Compound, Symmetry, Case, expt., Theory, Remark, Result
SnSiO4, P321, -, -, optB86b-vdW, -, calculated VBM–CBM gap 2.27 eV
Ge2SiC(11-20), P3m1, 8.8 Å film, -, r2SCAN+rVV10, -, ionisation energy 4.71 eV
BaFeF4, Cmc21, "Cu dopant on a Fe site, 1 in 4", -, DFT (PBEsol), -, calculated maximum bandgap in the neighbourhood of the Fermi energy 0.363 eV; calculated occupied-unoccupied gap 0.000 eV
P2Se3, P21/c, "isolated sheet, 1 layer", -, PBE+D3(BJ), -, calculated VBM–CBM gap 1.80 eV
MoPt2, Immm, "(010) surface, 5.9 Å film", -, DFT (PBEsol), -, average nearest-neighbour interatomic distance 2.711 Å; film thickness (nucleus to nucleus) 3.816 Å; shortest interatomic contact 2.685 Å
Co9Pd5, P3m1, "Fe dopant on a Co site (site 4 of 9), 11.1% Fe", -, DFT-LDA, -, mean density of states in a window of roughly ±0.4 eV centred on E_F 1.166 states/eV per atom; near-E_F spin polarization -49.66 %; cell spin magnetic moment 17.6 Bohr magnetons; maximum spin magnetic moment on a single atom 2.506 Bohr magnetons
Ag9GaSn2, P-3m1, -, -, DFT-LDA, doubtful: it includes the strain energy of another functional's geometry, formation energy 0.03 eV atom⁻¹
β-Si3N4, P63/m, "neutral O interstitial, 28-atom cell, Si-rich", -, LAK, doubtful: it includes the strain energy of another functional's geometry, E_f 1.70 eV
Pd6ZnHg, P-6m2, -, -, PET-OMAD-S (machine-learned potential), -, G_H 38.81 GPa; VRH-averaged elastic modulus E 108.4 GPa; largest normal-mode wavenumber at the simulation cell's Brillouin-zone center 216.7 cm-1; energy relative to the composition-weighted average of Pd3Zn and Pd3Hg in their P63/mmc forms 17.14 meV atom⁻¹; Hill-averaged Poisson ratio 0.396; polycrystalline longitudinal sound velocity 4.243 km/s
Sn2Ge5Si5, P3m1, "neutral Ge vacancy (site 1 of 5), 36-atom cell, from the pure elements", -, MACE-MPA-0 (machine-learned potential), -, E_f 2.51 eV
GaAl2N3, P3m1, "neutral Al monovacancy (site 2 of 2), under +2% of biaxial strain in the (0001) plane ({111} on the underlying cubic axes), 24-atom cell, from the pure elements", -, DFT (PBE), -, E_f 8.69 eV
CsAuBr3 perovskite, I4/mmm, "(100) surface, 4.0 Å film", -, DFT (PBE), -, ionisation energy 5.56 eV
ε-Cu3Sn, Pmmn, "(100) surface, 6.4 Å film", -, DFT (PBE), -, E_vac − E_F 4.45 eV
In3P2As, I-4m2, -, -, GFN1-xTB (tight binding), -, elastic modulus C44 26.01 GPa; Hill-averaged Poisson ratio 0.351; polycrystalline longitudinal sound velocity 4.280 km/s; polycrystalline shear wave velocity 2.051 km/s; elastic-constant Debye temperature T_D 228.7 K
Si2GeSn, P3m1, "(11-20) surface, 8.2 Å film, hydrogen-capped", -, HSE06 hybrid DFT, -, calculated VBM–CBM gap 2.03 eV
BaNi2P4, I4/mmm, "Ca substituting for Ba, 1 in 4", -, MACE-MPA-0 (machine-learned potential), -, energy of substitution 0.80 eV
tolbachite (CuCl2), -, "isolated sheet, 3 layers", -, r2SCAN+D3(BJ), -, ionisation energy 7.13 eV
GaAlNAs, R3m, -, -, WC, -, mean density of states in a window of roughly ±0.4 eV centred on E_F 0.154 states/eV per atom
cubic SrSnO3, Pm-3m, -, "SrSnO3 (Pnma): band gap 3.9 eV (powder, 295 K, UV-Vis-NIR reflectance)", HSE06 hybrid DFT, -, calculated VBM–CBM gap 2.54 eV
NbW2S6, Cm, "isolated sheet, 1 layer", -, r2SCAN+D3(BJ), -, E_vac − E_F 5.94 eV
Mg2Cd2HgS5, R3m, -, -, DFT (PBEsol), -, formation energy -0.84 eV atom⁻¹
BaPbO3, Imma, -, -, SevenNet-0 (machine-learned potential), -, formation energy -1.75 eV atom⁻¹
InGaSeTe, R3m, "isolated sheet, 2 layers", -, PBE+D3(BJ), -, average nearest-neighbour interatomic distance 2.635 Å; thickness excluding van der Waals radii 13.54 Å; avg. interlayer spacing 8.304 Å
ScZr, P3m1, "neutral antisite Zr on the Sc sublattice (site 3 of 5), 40-atom cell", -, DFT (PBE), -, mean density of states in a window of roughly ±0.4 eV centred on E_F 1.369 states/eV per atom